Computed values

We ran DFT-PBEsol on orthorhombic Ta3CuAu2Zn6 in Cmmm and found that its average volume per atom is 15.0 A^3/atom.
We ran MACE-MPA-0 (machine-learned potential) on WNi2 in Cmcm (-1% biaxial strain in the (001) plane) and found that its average volume per atom is 12.4 A^3/atom.
When unstrained Sb2SeTe2 (R-3m) is measured, the volume is 30.32 Å³/atom (302 K, diffraction). We ran rev-vdW-DF2 on tetradymite-type Sb2SeTe2 (-2% biaxial strain parallel to (11-20)) and found that its average volume per atom is 30.0 A^3/atom.
When In3GaTe2S2 in F222 is calculated with DFT (r2SCAN), the average volume per atom is 29.1 A^3/atom.
Measurements on unstrained Mg2SiO4 (Pnma) find a volume of 10.37 Å³/atom (diffraction). When Mg2SiO4 in P-3m1 (-2.4% biaxial strain in the (0001) plane) is calculated with MS2, the average volume per atom is 10.0 A^3/atom.
We ran AM05 on tetragonal ZrTiO4 in I-4m2 and found that its average volume per atom is 12.8 A^3/atom.
When cubic Cr6AlP in Pm-3 is calculated with DFT (r2SCAN), the average volume per atom is 11.3 A^3/atom.
We ran HSEsol on cubic LiZrIrSi in F-43m and found that its average volume per atom is 14.4 A^3/atom.